Calculated properties

When Pb2Cd2S3Te (R3m) is calculated with SevenNet-l3i5 (machine-learned potential), the volume is 33 Å³ per atom. When Cd₃MgSe₄ (R3m, rhombohedral) is calculated with r2SCAN meta-GGA, the volume is 28 Å³ per atom. We ran r²SCAN+D3(BJ) on NaAs₃O₄I₂ (Amm2, orthorhombic) (under 8 GPa pressure) and found that its volume is 15 Å³ per atom. When ZnS (zinc monosulfide) (Cmcm, orthorhombic) is calculated with DFT-LDA, the volume is 17 Å³ per atom. When ZnS (8-layer polytype, P63mc) is measured, the volume is 19.71 Å³/atom (diffraction). When MnNi₅Ga₄ (P4/mmm, tetragonal) (under 20 GPa pressure) is calculated with SevenNet-0 (machine-learned potential), the volume is 11 Å³ per atom. When FeGa₃ (iron trigallide) (P4₂/mnm, tetragonal) is calculated with r2SCAN meta-GGA, the volume is 16 Å³ per atom. As measured, FeGa3 (P42/mnm) has a volume of 16.07 Å³/atom (diffraction). We ran r²SCAN+D3(BJ) on C8H6N2O2Te4 (P-1) and found that its volume is 15 Å³ per atom. We ran DFT-LDA on fcc argon (Fm3̄m, cubic) (under 3 GPa pressure) (remark: doubtful: the pseudopotential, basis or grid may have caused an error) and found that its volume is 24 Å³ per atom. When SrSc4Ga5 (P4/mmm) is calculated with r2SCAN meta-GGA, the volume is 20 Å³ per atom. When Os₄FeGa₅ (P4/mmm, tetragonal) (ε_biax = +0.8% in the (110) plane) is calculated with PET-OMat-S (machine-learned potential), the volume is 14 Å³ per atom. When Cu₂HgSnSe₂S₂ (Fmm2, orthorhombic) (ε_biax = -0.8% in the (001) plane) is calculated with DFT (PBEsol), the volume is 22 Å³ per atom. We ran DFT (PBEsol) on Ba2Bi2O5 (P21/c) (+0.75% uniaxial strain along [010]) and found that its volume is 18 Å³ per atom. When HfGeSeTe₃ (Cmc2₁, orthorhombic) (under 4 GPa pressure) is calculated with rev-vdW-DF2, the volume is 26 Å³ per atom. We ran DFT (PBEsol) on BAlN2 (Pca21) (+1.5% biaxial strain in the (001) plane) and found that its volume is 8 Å³ per atom. We ran DFT (PBEsol) on Cr₂Al₉ (P2₁/c, monoclinic) and found that its volume is 15 Å³ per atom. When NiGe (nickel monogermanide) (P2₁3, cubic) is calculated with DFT (PBEsol), the volume is 13 Å³ per atom. Experimentally, NiGe (Pnma) has a volume of 13.40 Å³/atom (diffraction). We ran PET-OMat-S (machine-learned potential) on KNaCu₂S₂ (Cm, monoclinic) (Cm ordering, 64% unlike pairs) and found that its volume is 20 Å³ per atom. When C₆H₁₁NSe₅ (P1, triclinic) (under 6 GPa pressure) is calculated with HSE06+D3, the volume is 10 Å³ per atom. When ScAlO₃ (scandium orthoaluminate) (P6₃/mmc, hexagonal) is calculated with DFT (PBEsol), the volume is 11 Å³ per atom. Experimentally, ScAlO3 (Pnma) has a volume of 9.30 Å³/atom (283 K, diffraction). When TiMoIr₂Co₄ (Amm2, orthorhombic) is calculated with DFT (PBEsol), the volume is 12 Å³ per atom. When La₂Ir₅PtCd (Cm, monoclinic) is calculated with DFT (PBEsol), the volume is 19 Å³ per atom. We ran r2SCAN meta-GGA on CuVO₃ (Im3̄, cubic) (ε_biax = +1.6% in the (111) plane) and found that its volume is 10 Å³ per atom. When Ag₂Co₈Ni (C2/m, monoclinic) is calculated with DFT (PBEsol), the volume is 12 Å³ per atom. We ran vdW-DF-cx on Ca₅MgSe₆ (P6̄2m, hexagonal) and found that its volume is 30 Å³ per atom. We ran PET-OMat-S (machine-learned potential) on MoSi₂ (moly disilicide) (Cmcm, orthorhombic) and found that its volume is 14 Å³ per atom. When MoSi2 (I4/mmm) is measured, the volume is 13.42 Å³/atom (diffraction). We ran DFT (PBEsol) on Sr₂LiAl₇ (P4̄m2, tetragonal) and found that its volume is 22 Å³ per atom. We ran vdW-DF-cx on C₄H₁₂Al₂B₁₂Cl₁₂ (P2₁/c, monoclinic) (under 2 GPa pressure) and found that its volume is 13 Å³ per atom. Experimentally, C4H12Al2B12Cl12 (P21/c) at ambient pressure has a volume of 15.47 Å³/atom (100 K, diffraction). We ran HSE06 hybrid DFT on Ti₂WAl₂ (C2/m, monoclinic) (ε_biax = -2.4% in the (001) plane) and found that its volume is 15 Å³ per atom. When Zr₂B₃ (Cmcm, orthorhombic) (+2% strain applied along the [001] axis) is calculated with PET-OMAD-S (machine-learned potential), the volume is 11 Å³ per atom. When Cd₃SnPbSe₅ (R3m, rhombohedral) is calculated with r2SCAN meta-GGA, the volume is 25 Å³ per atom. When GeSi₃ (P4̄m2, tetragonal) is calculated with GFN1-xTB (tight binding), the volume is 23 Å³ per atom. When MgLa₂FeO₆ (C2/m, monoclinic) is calculated with r2SCAN meta-GGA, the volume is 11 Å³ per atom.